Simulation summary

MgSe5Zn4 (space group I-4) by a hybrid's calculation of manganese's light (HSE06 ΔSCF on r²SCAN+U's structure, scaled to measurement) → Mn²⁺ emission energy 2.169 eV
Bi8CuIn3Nb4O28 (space group P1) by DFT (r2SCAN) → ρ 7.69 g/cm3, formation energy with respect to competing phases 23 meV atom⁻¹, cohesive energy 4.94 eV atom⁻¹